Calculated properties

PBEsol+SOC predicts that a sheet of MoReS$_4$ has a theoretical bandgap of 0.00 eV.
PBEsol predicts that MnGa$_2$SiO$_6$ (P$\bar{6}$m2, hexagonal) (at 3 GPa) has a mean atomic volume of 10.2 Å^3/atom.
SCAN gives Tl (elemental thallium) (Fm$\bar{3}$m, cubic) a density of states N(E) averaged over approximately E$_F$ ± 0.2 eV of 0.592 states/eV per atom.
PBE+U gives La$_4$TlCoO$_8$ (Cmmm, orthorhombic) a maximum atom-resolved spin moment of 2.460 μB.
Measurements on CsCl (Pm-3m) find a band gap of 8.3 eV. r2SCAN predicts that alpha-caesium chloride (remark: doubtful) has a theoretical minimum vertical band gap of 5.908 eV.
In experiments on unstrained ZnO (P63mc), the shear modulus is 47 GPa and the Young's modulus is 123 GPa. LDA gives ZnO (zinc monoxide) (Fm$\bar{3}$m, cubic) (on the lattice of NiO) a Voigt–Reuss–Hill shear modulus of 106.2 GPa, a Young's modulus (Voigt–Reuss–Hill average) of 290.0 GPa, an elastic modulus C$_{11}$ of 558.9 GPa, an elastic modulus C$_{12}$ of 259.1 GPa and an elastic modulus C$_{44}$ of 84.06 GPa.
SCAN predicts that Ni$_4$AuCuSn$_2$ (Amm2, orthorhombic) has a density of states N(E) averaged over approximately E$_F$ ± 0.2 eV of 0.566 states/eV per atom.
PBE gives a sheet of Hf2SnTiS8 an IP of 6.27 eV.
Measurements on SrMoO3 (Pm-3m) find a Debye temperature of 510 K (polycrystal, 89% dense, from elastic constants, ultrasonic pulse-echo sound speeds). PBE gives cubic strontium molybdenum trioxide (Pm$\bar{3}$m, cubic) a ν$_H$ of 0.303, an isotropic aggregate V$_P$ of 6.960 km/s, a S-wave velocity of the polycrystalline material of 3.701 km/s and an elastic Debye temperature θ$_D$ of 526.9 K.
PET-OMat-S (machine-learned potential) gives Fe$_3$CoPt$_8$ (P2/m, monoclinic) (remark: not the ground state) a lowest optical phonon frequency at Γ (imaginary shown as negative) of 61.84 1/cm.
PBEsol gives YCoNi$_4$ (Cmmm, orthorhombic) a magnetic moment per atom of 0.44 Bohr magnetons per atom.
When Bi2Se3 (R-3m) is measured, the volume is 28.38 Å³/atom (diffraction). PBE+D3(BJ) gives rhombohedral Bi2Se3 (R-3m) a mean atomic volume of 28.2 Å^3/atom.